At the HSE06 level, a (010) surface slab of Ba3Cu2O5 (barium copper oxide) (about 8 Å thick, orientation given in the ordered crystal's axes, with calcium in place of the outermost barium) shows a calculated electronic band gap of 1.07 eV.
At the HSE06 level, the (11-20) facet of rhombohedral Pd-Au compound PdAu2 (R-3m) (slab thickness = 7.1 Å) shows a calculated electronic band gap of 0.00 eV.
At the HSE06 level, the (001) facet of monoclinic SrMoO4 (strontium molybdenum oxide) (P21/c) (slab thickness = 3.5 Å) shows a calculated electronic band gap of 5.98 eV.
According to HSE06, the (100) facet of tetragonal CdSn4Se5 (cadmium tin selenide) (I4/m) (slab thickness = 18.6 Å) (remark: doubtful: the cells may differ in a second way, such as a distortion that only some of them made, so their differences needn't come from the stated change) has a calculated electronic band gap of 0.99 eV.
At the OFR2 level, tetragonal Sc-Ag-In compound Sc5Ag4In (P4/mmm) shows a calculated electronic band gap of 0.00 eV.
At the HSE06 level, the (100) facet of orthorhombic Sr2CdAs2 (strontium cadmium arsenide) (Cmc21) (slab thickness = 8.8 Å) shows a calculated electronic band gap of 0.91 eV.
At the HISS+SOC level, a (11-20) surface slab of BaSrPtSi (barium strontium platinum silicide) (about 11 Å thick, orientation given in the ordered crystal's axes, with calcium in place of the outermost barium) shows a calculated electronic band gap of 0.00 eV.
According to OFR2, Cu2ZnGeSe4 (I-4) (remark: doubtful: the gap is so narrow that the bands may be crossed or inverted) has a calculated electronic band gap of 0.08 eV. Measurements on Cu2ZnGeSe4 (I-4) find a band gap of 1.38 eV (powder, diffuse reflectance).